First-principles data

DFT (PBEsol) run on LiScTe2 (space group R3m), (11-20) surface, 9.2 Å film finished: average nearest-neighbour interatomic distance = 2.756 Å, film thickness (nucleus to nucleus) = 6.644 Å, shortest nearest-neighbor distance = 2.702 Å
DFT (PBEsol) run on NbGe2 (niobium digermanide) (space group I4/mmm) finished: E_form = -0.38 eV atom⁻¹ [measured: NbGe2 (hexagonal, P6222): formation enthalpy -87.1 kJ/mol (298 K, derived from disproportionation temperature and thermodynamic data)]
PET-OMat-S (machine-learned potential) run on Ti5MoN6 (space group C2/m) (remark: without LO-TO splitting) finished: ω_max(Γ) = 576 cm^-1
DFT (PBEsol) run on Ga4Al2PAs5 (space group P3m1), In on the Ga site (site 4 of 4), 1 in 12 finished: unit-cell edge length a = 3.984 Å, unit cell dimension c = 19.72 Å, mean distance between the dopant and its 4 nearest neighbours = 2.593 Å, per-atom volume change ΔV/V0 = 1.257 %
DFT-LDA run on Ru (ruthenium) (space group Fm-3m), (0 0 1) facet, 15.2 Å film finished: average DOS within approximately ±0.2 eV of the Fermi level = 1.364 states/eV per atom
DFT (PBE) run on NbWSe4 (space group P-3m1), P on the Se site (site 4 of 4), 1 in 24 finished: average DOS within approximately ±0.4 eV of the Fermi level = 0.396 states/eV per atom
DFT (PBE) run on CdAl2Se4 (cadmium aluminum selenide) (space group I41/amd), In on the Cd site, 1 in 4 (remark: doubtful) finished: net μ_spin per cell = 0.000 μ_B, highest spin magnetic moment among all atomic sites = 0.000 μ_B
DFT (PBEsol) run on Cu2InAlO4 (space group C2/m), (0 1 0) facet, 4.6 Å film finished: E_vac − E_CBM = 4.27 eV
PBE+D3(BJ) run on chalcopyrite copper indium diselenide, (1 1 0) facet, 8.2 Å film (remark: doubtful: it includes the strain energy of another functional's geometry) finished: surface formation energy = 0.56 J m⁻²
PBE0 run on LaLuZr2O7 (space group Imma) (remark: doubtful: it includes the strain energy of another functional's geometry) finished: enthalpy of mixing ΔH_mix from the Fd-3m end members La2Zr2O7 and Lu2Zr2O7 = 5.854 meV per atom
DFT (PBE) run on In2PAs (space group P3m1), (11-20) facet, 6.4 Å film finished: average nearest-neighbour interatomic distance = 2.581 Å, film thickness (nucleus to nucleus) = 4.857 Å, shortest nearest-neighbor distance = 2.525 Å
GFN1-xTB (tight binding) run on SiC3 (space group Cc) finished: theoretical energy gap = 2.30 eV
HSE06 hybrid DFT run on HfZrO4 (HZO), (001) thin film, about 7 Å thick ({100} on the underlying tetragonal axes) finished: valence band maximum below the vacuum level = 6.87 eV
PW91 run on delafossite CuRhO2 (space group R-3m), (11-20) surface, 6.1 Å film (remark: doubtful: the gap is so narrow that the bands may be crossed or inverted) finished: theoretical energy gap = 0.11 eV [measured: bulk CuRhO2 (3-layer polytype, R-3m): band gap 1.9 eV (powder, absorption edge in diffuse reflectance)]
r2SCAN meta-GGA run on Si8C7Ge (space group Pm), B substituting for C (site 7 of 7), 7.14% B finished: unit-cell edge length a = 5.588 Å, unit-cell edge length b = 3.131 Å, unit cell dimension c = 10.69 Å, mean distance between the dopant and its 4 nearest neighbours = 1.954 Å, per-atom volume change ΔV/V0 = 1.321 %
revTPSS run on LaIrSi3 (space group I4mm), neutral La vacancy, 25-atom cell finished: average DOS within approximately ±0.4 eV of the Fermi level = 0.329 states/eV per atom